Simulation summary

PBE run on Zr9Ni11 (space group #87) finished: total magnetic moment per atom = 0.00 μB per atom
r2SCAN+U run on Al3BO6 (space group #31) finished: bulk modulus = 194 GPa
r2SCAN+rVV10 run on NaNiAlO4 (space group #10) finished: crystal density = 4.32 g/cm^3, ΔE vs. competing phases = 110 meV/atom, atomization energy per atom = 4.98 eV/atom
r2SCAN run on zinc diarsenide (space group #98) finished: mean atomic volume = 21.5 A^3/atom; vs observed: ZnAs2 (P21/c): volume 23.29 Å³/atom (diffraction)
optB86b-vdW run on TlSrF5 (space group P4/mmm) finished: calculated energy gap = 1.53 eV
r2SCAN run on CsCuF4 (space group I4/mcm), no spin finished: crystal density = 3.83 g/cm^3, atomization energy per atom = 3.49 eV/atom
LDA run on rutile niobium(IV) oxide, compare: structure finished: volume V calculated within the local density approximation (LDA) = 11.42 A^3/atom, LDA formation energy = -2.878 eV/atom; vs observed: formation enthalpy -797 kJ/mol, or -2.75 eV/atom (rutile type); NbO2 (I41/a): volume 11.72 Å³/atom (diffraction)
r2SCAN run on Sc2Zr2O7 (space group #35) finished: formation enthalpy = -3.57 eV/atom
r2SCAN run on GdVWO6 (space group P21) finished: crystal density = 7.28 g/cm^3, atomization energy per atom = 6.62 eV/atom
r2SCAN+rVV10 run on KMnHO (space group #9) finished: mean atomic volume = 15.2 A^3/atom
HSEsol run on K6S5 (space group P31m) finished: formation enthalpy = -1.04 eV/atom
r2SCAN run on AgBiCr2O6 (space group R3) finished: crystal density = 7.79 g/cm^3, ΔE vs. competing phases = 179 meV/atom, atomization energy per atom = 4.45 eV/atom, DOS at the Fermi level = 0.69 per eV per atom